Computed values

HSE06 run on IrRhPt10 (I4/mmm), +3% biaxial strain in the (001) plane, other dimensions held finished: calculated VBM–CBM gap = 0.00 eV
LAK run on strontium tin oxide (No. 167) finished: cell volume per atom = 13.5 Å^3/atom; vs experiment: SrSnO3 (Pnma): volume = 13.13 Å³/atom (diffraction)
vdW-DF2 run on ordered GaTe0.5Se0.5 (No. 187), -1.2% [11-20] uniaxial strain (remark: doubtful: the k-points may have missed a band edge, or a crossing of bands) finished: calculated VBM–CBM gap = 0.19 eV; vs experiment: GaTe0.5Se0.5 (alloy, monoclinic, C2/m): band gap = 1.8 eV (nanostructure, photoluminescence)
r2SCAN run on Y2PtAu (No. 123) (remark: doubtful: two programs disagree under PBEsol) finished: cell volume per atom = 22.1 Å^3/atom
PBEsol run on Zr2AlN (R-3m) finished: C13 = 93.50 GPa, C33 = 240.5 GPa, C44 = 82.34 GPa, polycrystalline Poisson's ratio ν (Hill average) = 0.258, longitudinal sound speed in the polycrystalline material = 6.714 km s⁻¹, transverse elastic wave velocity in the polycrystal = 3.834 km s⁻¹
MACE-MPA-0 (machine-learned potential) run on LuAlTa2O8 (No. 44) finished: E_f = -3.21 eV/atom
PBEsol+SOC run on ordered Mg0.5Cd0.5Cu2O3 (No. 25) finished: calculated VBM–CBM gap = 0.00 eV
PBEsol+DMFT run on Hf2NbCN2 (I4/mmm) finished: largest long-lived d-shell local moment in the paramagnetic state = 0.100 μB, largest instantaneous d-shell magnetic moment = 1.639 μB, m*/m_band = 1.049